Simulation summary

## zinc blende CdSe, -0.5% biaxial strain in the (001) plane
DFT (PBE) results
theoretical band gap: 0.60 eV
observed: unstrained CdSe (sphalerite, F-43m): band gap 1.7 eV (300 K, direct)

## NaCl-type MgSe
r2SCAN meta-GGA results
theoretical band gap: 2.45 eV
observed: MgSe (zincblende, F-43m): band gap 4.0 eV

## tetragonal InAlP2 (space group No. 115), on the lattice of GaAlP2
GW (G0W0@PBE) results
theoretical band gap: 2.06 eV
observed: In0.5Al0.5P (zincblende random alloy, F-43m): smallest direct gap 2.6 eV (film, low-temperature optical absorption)

## NbFeSb (space group F-43m), at 3 GPa
HSE06 hybrid DFT results
theoretical band gap: 1.22 eV
observed: NbFeSb (F-43m) at ambient pressure: band gap 0.51 eV (at an unstated temperature, from high-temperature transport measurements)